Calculated properties

## tetragonal CsBaClBr$_{2}$ (P4/mmm), at the lattice parameters of CsPbClBr$_{2}$
HSE06 hybrid DFT results
calculated minimum vertical band gap: 5.553 eV

## orthorhombic Ba$_{3}$Zr$_{2}$SnO$_{9}$ (Cmmm)
r2SCAN meta-GGA results
remark: doubtful: it includes the strain energy of another functional's geometry
formation energy: -3.2 eV atom⁻¹

## ScAlO3 (R32)
DFT (PBEsol) results
remark: doubtful
hole effective mass m$_{h}$* harmonically averaged over directions: 1.767 m_e

## ZrAl2Sn (Pmm2)
MS2 results
remark: doubtful
⟨v$_{F}$⟩: 4.889 10⁵ m/s

## rhombohedral Mg$_{2}$TiGeO$_{6}$ (R3)
PBE+U results
conduction-band effective mass: 1.44 m_e

## cubic Sr$_{2}$HfGeO$_{6}$ (Fm$\bar{3}$m)
r2SCAN meta-GGA results
a: 7.898 Å
theoretical density: 7.042 g/cm³
⟨d$_{NN}$⟩: 2.090 Å

## monoclinic ordered Sn$_{0.75}$Si$_{0.25}$O$_{2}$ (C2)
SevenNet-l3i5 (machine-learned potential) results
remark: without LO-TO splitting
highest Γ-point phonon frequency: 862 cm-1

## otavite (CdCO$_{3}$) (R$\bar{3}$c), under biaxial strain of -1.2% in the (10$\bar{1}$0) plane
DFT (PBE) results
c lattice constant: 16.43 Å
theoretical density: 4.806 g/cm³
⟨d$_{NN}$⟩: 1.502 Å
minimum first-shell distance around C: 1.298 Å
largest C–ligand distance in the first coordination shell: 1.299 Å
lattice strain Δd/d$_{0}$ of the (10$\bar{1}$0) planes: 1.152 %
lab value: unstrained CdCO3 (R-3c): a = 4.92, c = 16.295 Å (powder XRD); unstrained CdCO3 (otavite, R-3c): density = 5 g/cm³